When unstrained NSc (Fm-3m) is measured, the volume is 11.46 Å³/atom (diffraction). With DFT (PBE), we obtain for rock-salt NSc (space group Fm3̄m) (-1% uniaxial strain along [001]) an atomic volume of 11 Å³/atom.
Calculations on HfWMoC3 (space group P3m1) with DFT (PBEsol) yield an atomic volume of 11 Å³/atom.